Calculated properties

Ga2 Mg1 N4 Sn1 (space group Pc) / r²SCANh / energy of formation -0.57 eV/atom
corundum-type In2S3 / r2SCAN / volume 22.3 Å³/atom; vs expt.: volume = 21.83 Å³/atom (diffraction)
ordered Cd0.5Zn0.5S (space group P-4m2) / r²SCAN+rVV10 / net moment 0.00 μB/atom
NaGaTe2 (space group I-42d) / DD-r²SCANH with spin-orbit coupling / excess of the least direct gap over the band gap by DD-r2SCANH 0.00 eV